DFT results

* Fe2CoPb in F-43m, #216: HSE06 theoretical band-gap energy 0.00 eV
* 2H-VSe2 in P63/mmc: r²SCAN+SOC theoretical band-gap energy 0.19 eV
* Ca4BiTe2Br in I4/mmm: SOGGA11 theoretical band-gap energy 1.26 eV
* CsScSe2 in R-3m, #166: GW (G0W0@r²SCAN) theoretical band-gap energy 2.79 eV
* TaNi2Al in Fm-3m, +0.5% biaxial strain in the (001) plane: PBEsol+DMFT theoretical band-gap energy 0.00 eV [measured: unstrained TaNi2Al (Heusler, Fm-3m): band gap 0 eV (a metal, no gap)]
* Cs2HgGeSe4 in I-42m, #121: HSE06 theoretical band-gap energy 2.60 eV
* InAl3P2Sb2 in P-4m2, #115: WC theoretical band-gap energy 0.98 eV
* B2PAs in P-4m2, #115, under uniaxial strain of -3.6% in the [100] direction: HSE06 theoretical band-gap energy 1.35 eV
* CrTiHfN3 in Imm2, #44: HSE06 theoretical band-gap energy 0.00 eV
* ZnPdP in F-43m: HSE06 theoretical band-gap energy 0.00 eV
* In3Al2P2As3 in Imm2, +4.5% shear strain between [100] and [001]: PBEsol theoretical band-gap energy 0.58 eV
* rhombohedral KNbO3 in R3m: GW (G0W0@r²SCAN) theoretical band-gap energy 3.73 eV
* InAl3SbAs3 in Pm, #6: HSE06 theoretical band-gap energy 1.37 eV
* KSeO2H in P21/m, on the lattice of KSeO2F: RS-DDH theoretical band-gap energy 5.57 eV
* CsKNaSb in P-3m1, #164, under uniaxial strain of -4.5% in the [11-20] direction: DD-r²SCANH theoretical band-gap energy 1.35 eV
* VInSbF6 in P3, +1% biaxial strain in the (0001) plane: HSE06 theoretical band-gap energy 2.58 eV
* r-BS: HSE06 theoretical band-gap energy 2.96 eV [measured: band gap 3.1 eV (rhombohedral layered r-BS, powder, 300 K, UV-visible absorption spectroscopy)]
* CaRu2P2 in Fmmm, #69: HSE06 theoretical band-gap energy 0.00 eV
* Ga2Sb2TeS3Se2 in P1, #1: HSE06 theoretical band-gap energy 1.93 eV
* Fr2NbSeI5 in I4mm, #107, lattice fixed to that of Fr2NbSeBr5: revM06 theoretical band-gap energy 2.90 eV
* YAlCO in R-3m, #166: r2SCAN theoretical band-gap energy 0.83 eV
* BN in F-43m, #216, under uniaxial strain of +2% in the [001] direction: PBEsol theoretical band-gap energy 4.06 eV [measured: unstrained BN (cubic, F-43m): band gap 6.4 eV]
* Ti2Te in P63/mmc, #194: LDA theoretical band-gap energy 0.00 eV
* MgZn2Se2Te in Cm, #8: HSE06 theoretical band-gap energy 2.47 eV